Relaxed structures from a DFT study of a vacancy on Sb's site in GaSb (F-43m)

They can include metastable forms, forms that only their symmetry keeps from distorting, and reference structures, such as a clean host or a free molecule. Many lattices were held, and may come from another functional.

A supercell with the defect (32 Ga and 31 Sb atoms, charge +1), relaxed in r2SCAN:
63
Lattice="0 12.2716 0 -12.2716 0 0 0 0 12.2716" pbc="T T T"
Ga -12.247 6.168 0.024
Ga -6.124 12.234 0.031
Ga -11.81 0.045 0.464
Sb -4.602 1.524 1.533
Sb -1.578 4.632 1.496
Sb -10.738 7.711 1.533
Sb -4.601 7.721 1.533
Sb -7.741 10.754 1.515
Sb -7.623 4.632 1.574
Sb -1.467 10.751 1.556
Ga -9.671 0.049 2.602
Ga -9.228 6.17 3.043
Ga -3.081 12.235 3.038
Ga -6.177 2.987 3.092
Ga -3.128 6.143 3.092
Ga -6.179 9.237 3.072
Ga -0.052 9.16 3.121
Ga -0.29 3.336 3.36
Sb -7.881 1.425 4.392
Sb -10.758 10.753 4.532
Sb -1.575 1.469 4.644
Sb -10.698 4.633 4.648
Sb -4.642 4.563 4.598
Sb -1.571 7.63 4.641
Sb -7.674 7.662 4.596
Sb -4.618 10.74 4.601
Ga -6.222 0.015 6.052
Ga -9.181 2.988 6.093
Ga -6.139 6.128 6.132
Ga -9.198 9.235 6.091
Ga -12.241 12.234 6.148
Ga -3.098 3.075 6.165
Ga -0.025 6.141 6.199
Ga -3.085 9.21 6.153
Sb -7.674 4.562 7.629
Sb -10.737 1.524 7.67
Sb -4.603 1.492 7.67
Sb -1.531 4.561 7.711
Sb -10.737 7.721 7.669
Sb -4.601 7.656 7.669
Sb -7.671 10.738 7.655
Sb -1.533 10.741 7.686
Ga -9.179 6.142 9.142
Ga -0.023 2.986 9.246
Ga -6.106 3.077 9.175
Ga -3.064 6.129 9.207
Ga -6.118 9.208 9.187
Ga -0.004 9.237 9.246
Ga -9.232 12.236 9.191
Ga -2.984 0.015 9.289
Sb -7.628 1.471 10.697
Sb -10.777 4.631 10.691
Sb -4.56 4.563 10.741
Sb -7.631 7.629 10.7
Sb -1.527 7.663 10.741
Sb -4.587 10.739 10.739
Sb -10.716 10.753 10.807
Sb -1.324 1.425 10.949
Ga -8.912 3.338 11.981
Ga -3.025 2.989 12.249
Ga -6.073 6.141 12.248
Ga -9.151 9.161 12.219
Ga -3.024 9.235 12.265

A supercell with the defect (32 Ga and 31 Sb atoms, charge +1), relaxed in r2SCAN:
63
Lattice="0 12.2716 0 -12.2716 0 0 0 0 12.2716" pbc="T T T"
Ga -6.186 6.087 0.007
Ga -9.635 2.629 0.433
Sb -7.777 4.49 1.441
Sb -4.625 1.546 1.52
Sb -1.543 4.652 1.459
Sb -10.726 7.65 1.522
Sb -4.618 7.655 1.512
Sb -7.62 10.73 1.458
Sb -1.528 10.745 1.544
Ga -3.081 0.032 3.035
Ga -6.139 3.144 3.011
Ga -9.126 6.131 3.007
Ga -12.241 9.193 3.037
Ga -3.068 6.162 3.072
Ga -6.111 9.206 3.071
Ga -0.171 3.317 3.236
Ga -8.955 12.108 3.232
Sb -1.529 1.522 4.595
Sb -7.619 1.608 4.612
Sb -4.596 4.616 4.591
Sb -10.665 4.652 4.607
Sb -7.654 7.674 4.588
Sb -1.519 7.693 4.586
Sb -10.748 10.747 4.593
Sb -4.579 10.754 4.585
Ga -12.241 0.03 6.147
Ga -3.077 3.093 6.145
Ga -6.128 6.144 6.136
Ga -0.006 6.161 6.134
Ga -9.177 9.195 6.139
Ga -3.062 9.212 6.128
Ga -6.11 12.266 6.135
Ga -9.204 3.071 6.167
Sb -1.518 10.752 7.646
Sb -10.727 1.547 7.689
Sb -4.619 1.555 7.686
Sb -7.661 4.613 7.677
Sb -1.524 4.616 7.664
Sb -10.716 7.655 7.681
Sb -4.594 7.678 7.661
Sb -7.656 10.747 7.662
Ga -9.128 0.057 9.203
Ga -12.216 3.145 9.207
Ga -3.068 6.144 9.196
Ga -6.129 9.204 9.196
Ga -0.005 9.202 9.177
Ga -3.068 12.266 9.177
Ga -6.187 3.062 9.253
Ga -9.213 6.087 9.252
Sb -1.545 1.608 10.686
Sb -4.611 4.613 10.727
Sb -7.661 7.662 10.728
Sb -1.521 7.673 10.723
Sb -10.666 10.729 10.684
Sb -4.594 10.746 10.723
Sb -7.778 1.621 10.843
Sb -10.645 4.49 10.845
Ga -0.17 12.103 12.02
Ga -6.138 0.055 12.192
Ga -12.211 6.13 12.195
Ga -3.074 9.194 12.245
Ga -3.101 3.071 12.269
Ga -9.204 9.173 12.268

A supercell with the defect (108 Ga and 107 Sb atoms, charge +1), relaxed in r2SCAN:
215
Lattice="0 18.4074 0 -18.4074 0 0 0 0 18.4074" pbc="T T T"
Ga -6.141 -0.001 0.006
Ga -9.197 3.069 0.006
Ga -6.12 6.133 0.009
Ga -15.338 9.21 0.006
Ga -3.065 9.188 0.009
Ga -12.274 12.288 0.009
Ga -0.001 12.266 0.006
Ga -9.219 15.343 0.009
Ga -3.033 3.088 0.063
Ga -0.019 6.102 0.063
Ga -15.32 15.374 0.063
Ga -12.306 18.388 0.063
Sb -10.744 1.543 1.536
Sb -4.597 1.524 1.536
Sb -7.663 4.6 1.537
Sb -4.538 7.605 1.55
Sb -16.864 7.664 1.536
Sb -10.727 7.681 1.54
Sb -13.807 10.744 1.537
Sb -7.67 10.737 1.546
Sb -1.533 10.731 1.537
Sb -16.883 13.811 1.536
Sb -4.613 13.794 1.54
Sb -10.802 13.87 1.55
Sb -7.677 16.874 1.537
Sb -1.309 4.376 1.615
Sb -13.766 4.642 1.591
Sb -1.575 16.833 1.591
Sb -14.032 17.099 1.615
Ga -15.806 0.467 2.976
Ga -17.94 2.601 2.976
Ga -9.208 0.008 3.065
Ga -3.072 0.029 3.108
Ga -12.267 3.039 3.108
Ga -6.13 3.06 3.065
Ga -2.949 6.017 3.052
Ga -15.368 6.14 3.108
Ga -9.2 6.132 3.067
Ga -18.399 9.199 3.065
Ga -12.276 9.208 3.067
Ga -6.105 9.174 3.065
Ga -15.347 12.277 3.065
Ga -9.233 12.302 3.065
Ga -3.063 12.268 3.067
Ga -18.378 15.336 3.108
Ga -6.139 15.344 3.067
Ga -12.39 15.459 3.052
Sb -13.888 1.543 4.575
Sb -7.67 1.534 4.6
Sb -1.452 1.524 4.575
Sb -16.864 4.519 4.575
Sb -10.738 4.607 4.608
Sb -4.576 4.583 4.587
Sb -1.515 7.643 4.587
Sb -13.8 7.67 4.608
Sb -7.662 7.664 4.598
Sb -16.874 10.737 4.6
Sb -10.744 10.746 4.598
Sb -4.597 10.729 4.598
Sb -13.825 13.831 4.587
Sb -7.679 13.811 4.598
Sb -1.54 13.805 4.608
Sb -10.764 16.892 4.587
Sb -4.603 16.867 4.608
Sb -16.883 16.956 4.575
Ga -12.313 0.006 6.106
Ga -6.138 -0.001 6.133
Ga -9.201 3.069 6.133
Ga -3.025 3.062 6.106
Ga -18.401 6.094 6.106
Ga -12.264 6.143 6.146
Ga -6.117 6.128 6.122
Ga -15.338 9.207 6.133
Ga -9.197 9.21 6.128
Ga -3.059 9.186 6.122
Ga -12.28 12.29 6.122
Ga -6.142 12.266 6.128
Ga -0.001 12.269 6.133
Ga -9.222 15.348 6.122
Ga -3.075 15.333 6.146
Ga -15.345 15.382 6.106
Ga -15.301 3.106 6.173
Ga -0.038 18.37 6.173
Sb -10.762 1.541 7.645
Sb -4.578 1.526 7.645
Sb -16.866 7.646 7.645
Sb -16.881 13.829 7.645
Sb -16.874 1.534 7.656
Sb -13.783 4.624 7.706
Sb -7.658 4.598 7.661
Sb -1.523 4.591 7.667
Sb -10.728 7.679 7.669
Sb -4.595 7.662 7.663
Sb -13.809 10.75 7.661
Sb -7.67 10.737 7.669
Sb -1.531 10.725 7.661
Sb -10.746 13.813 7.663
Sb -4.612 13.795 7.669
Sb -13.817 16.884 7.667
Sb -7.683 16.876 7.661
Sb -1.557 16.851 7.706
Ga -15.35 0.011 9.198
Ga -9.221 0.007 9.185
Ga -18.396 3.057 9.198
Ga -12.253 3.075 9.214
Ga -6.117 3.062 9.185
Ga -9.189 6.14 9.196
Ga -3.061 6.13 9.197
Ga -15.332 6.154 9.214
Ga -18.401 9.186 9.185
Ga -12.267 9.219 9.196
Ga -6.131 9.199 9.197
Ga -15.345 12.29 9.185
Ga -9.208 12.277 9.197
Ga -3.071 12.257 9.196
Ga -12.278 15.346 9.197
Ga -6.15 15.336 9.196
Ga -0.007 15.322 9.214
Ga -3.085 18.401 9.214
Sb -13.8 1.534 10.729
Sb -7.67 1.534 10.721
Sb -1.54 1.533 10.729
Sb -16.874 4.607 10.729
Sb -10.717 4.608 10.742
Sb -4.597 4.596 10.732
Sb -13.8 7.69 10.742
Sb -7.662 7.669 10.738
Sb -1.529 7.664 10.732
Sb -16.874 10.737 10.721
Sb -10.738 10.745 10.738
Sb -4.602 10.729 10.738
Sb -13.811 13.81 10.732
Sb -7.678 13.806 10.738
Sb -1.54 13.784 10.742
Sb -16.874 16.867 10.729
Sb -10.743 16.878 10.732
Sb -4.623 16.867 10.742
Ga -15.327 3.081 12.247
Ga -0.012 18.395 12.247
Ga -12.274 0.004 12.267
Ga -9.181 3.077 12.273
Ga -3.065 3.064 12.267
Ga -18.403 6.133 12.267
Ga -6.127 6.133 12.269
Ga -12.253 6.155 12.26
Ga -15.33 9.226 12.273
Ga -9.198 9.209 12.265
Ga -3.065 9.195 12.269
Ga -0.008 12.25 12.273
Ga -12.274 12.281 12.269
Ga -6.141 12.267 12.265
Ga -15.343 15.343 12.267
Ga -9.212 15.343 12.269
Ga -3.086 15.321 12.26
Ga -6.158 18.399 12.273
Sb -16.874 1.534 13.76
Sb -10.727 1.531 13.798
Sb -4.613 1.536 13.798
Sb -13.796 4.612 13.786
Sb -7.649 4.601 13.819
Sb -1.536 4.603 13.805
Sb -16.876 7.68 13.798
Sb -10.728 7.68 13.809
Sb -4.594 7.661 13.809
Sb -7.67 10.737 13.807
Sb -1.534 10.717 13.819
Sb -13.806 10.758 13.819
Sb -16.871 13.794 13.798
Sb -10.746 13.813 13.809
Sb -4.612 13.795 13.809
Sb -13.804 16.871 13.805
Sb -7.691 16.873 13.819
Sb -1.545 16.863 13.786
Ga -15.356 0.017 15.296
Ga -18.39 3.051 15.296
Ga -12.245 3.097 15.311
Ga -9.188 6.147 15.338
Ga -15.31 6.162 15.311
Ga -12.261 9.22 15.338
Ga -6.132 9.201 15.335
Ga -9.207 12.275 15.335
Ga -3.078 12.256 15.338
Ga -6.151 15.329 15.338
Ga -0.029 15.314 15.311
Ga -3.094 18.379 15.311
Ga -9.221 0.002 15.361
Ga -6.118 3.067 15.361
Ga -3.063 6.132 15.353
Ga 0.002 9.187 15.361
Ga -15.34 12.289 15.361
Ga -12.276 15.344 15.353
Sb -13.774 1.499 16.842
Sb -1.566 1.569 16.842
Sb -16.909 4.634 16.842
Sb -16.839 16.841 16.842
Sb -7.67 1.534 16.878
Sb -10.723 4.607 16.873
Sb -4.575 4.592 16.902
Sb -1.525 7.643 16.902
Sb -13.801 7.684 16.873
Sb -7.656 7.67 16.882
Sb -16.874 10.737 16.878
Sb -4.603 10.724 16.882
Sb -10.737 10.751 16.882
Sb -13.815 13.832 16.902
Sb -7.684 13.804 16.882
Sb -1.54 13.79 16.873
Sb -10.765 16.882 16.902
Sb -4.617 16.868 16.873
Ga -15.069 3.338 18.16
Ga -0.269 18.138 18.16
Ga -12.245 6.163 18.389
Ga -9.195 9.213 18.405
Ga -6.144 12.263 18.405
Ga -3.094 15.313 18.389

A supercell with the defect (32 Ga and 31 Sb atoms, charge +1), relaxed in HSE06 with r2SCAN's correction to the forces for the k-mesh:
63
Lattice="0 12.2056 0 -12.2056 0 0 0 0 12.2056" pbc="T T T"
Ga -3.004 3.072 0.069
Ga -0.019 6.055 0.07
Ga -9.127 9.193 0.069
Ga -6.14 12.178 0.068
Sb -4.574 1.525 1.522
Sb -10.676 7.627 1.523
Sb -1.306 4.358 1.627
Sb -7.578 4.622 1.572
Sb -4.573 7.626 1.561
Sb -1.568 10.634 1.577
Sb -7.839 10.893 1.624
Ga -9.611 0.457 3.021
Ga -11.735 2.58 3.017
Ga -2.96 6.011 3.025
Ga -6.187 9.24 3.025
Ga -3.062 0.027 3.075
Ga -6.087 3.022 3.073
Ga -9.177 6.114 3.074
Ga -12.175 9.138 3.074
Sb -1.455 1.496 4.557
Sb -7.688 1.551 4.556
Sb -10.649 4.507 4.552
Sb -4.556 4.571 4.565
Sb -7.625 7.643 4.565
Sb -1.52 7.609 4.563
Sb -10.703 10.74 4.556
Sb -4.589 10.68 4.564
Ga -9.097 3.103 6.14
Ga -3.003 3.051 6.06
Ga -12.204 6.055 6.057
Ga -6.08 6.118 6.084
Ga -3.064 9.135 6.085
Ga -9.147 9.194 6.061
Ga -0.047 12.149 6.141
Ga -6.141 12.2 6.061
Sb -10.674 1.525 7.579
Sb -4.572 1.525 7.565
Sb -1.519 4.573 7.622
Sb -10.677 7.626 7.565
Sb -4.573 7.628 7.631
Sb -7.63 10.683 7.623
Sb -7.584 4.617 7.658
Sb -1.562 10.638 7.659
Ga -9.171 0.022 9.108
Ga -12.179 3.029 9.107
Ga -6.034 3.074 9.134
Ga -9.127 6.165 9.136
Ga -0.021 9.086 9.136
Ga -6.104 9.155 9.15
Ga -3.113 12.18 9.137
Ga -3.044 6.099 9.151
Sb -7.571 1.485 10.632
Sb -1.571 1.566 10.632
Sb -10.714 4.624 10.634
Sb -10.633 10.627 10.63
Sb -4.53 4.571 10.706
Sb -1.519 7.585 10.711
Sb -7.627 7.667 10.708
Sb -4.614 10.678 10.708
Ga -8.846 3.35 11.911
Ga -0.303 11.894 11.904
Ga -6.063 6.133 12.186
Ga -3.081 9.118 12.191

A supercell with the defect (32 Ga and 31 Sb atoms, charge +1), relaxed in PBEsol with r2SCAN's correction to the forces for the k-mesh:
63
Lattice="0 12.2541 0 -12.2541 0 0 0 0 12.2541" pbc="T T T"
Ga -3.012 3.088 0.078
Ga -0.027 6.071 0.076
Ga -9.159 9.233 0.079
Ga -6.17 12.218 0.075
Sb -4.595 1.53 1.526
Sb -10.722 7.655 1.526
Sb -7.613 4.636 1.592
Sb -4.595 7.653 1.567
Sb -1.579 10.674 1.591
Sb -7.884 10.947 1.647
Sb -1.302 4.362 1.651
Ga -9.67 0.482 2.99
Ga -11.759 2.573 2.987
Ga -2.971 6.033 3.035
Ga -6.211 9.281 3.034
Ga -3.072 0.037 3.091
Ga -6.116 3.024 3.093
Ga -9.223 6.138 3.092
Ga -12.219 9.176 3.088
Sb -7.735 1.543 4.569
Sb -1.447 1.522 4.56
Sb -10.703 4.513 4.564
Sb -4.577 4.59 4.579
Sb -1.526 7.64 4.579
Sb -7.654 7.675 4.578
Sb -4.603 10.723 4.58
Sb -10.731 10.796 4.558
Ga -3.011 3.07 6.081
Ga -6.106 6.143 6.107
Ga -0.003 6.076 6.08
Ga -9.179 9.237 6.079
Ga -3.074 9.171 6.11
Ga -6.169 12.242 6.083
Ga -9.129 3.12 6.163
Ga -0.051 12.197 6.152
Sb -10.719 1.53 7.596
Sb -4.589 1.531 7.588
Sb -10.717 7.657 7.587
Sb -7.611 4.638 7.693
Sb -1.524 4.591 7.657
Sb -4.592 7.659 7.659
Sb -7.66 10.726 7.658
Sb -1.564 10.682 7.69
Ga -9.214 0.026 9.145
Ga -12.224 3.035 9.144
Ga -6.055 3.085 9.174
Ga -3.058 6.126 9.188
Ga -9.164 6.192 9.176
Ga -0.018 9.123 9.176
Ga -6.127 9.189 9.19
Ga -3.121 12.23 9.176
Sb -7.599 1.484 10.675
Sb -1.575 1.574 10.681
Sb -10.759 4.642 10.678
Sb -10.671 10.668 10.678
Sb -4.545 4.59 10.753
Sb -1.522 7.613 10.754
Sb -7.658 7.698 10.757
Sb -4.631 10.723 10.751
Ga -8.894 3.347 11.974
Ga -0.282 11.961 11.983
Ga -6.095 6.148 12.237
Ga -3.091 9.155 12.237
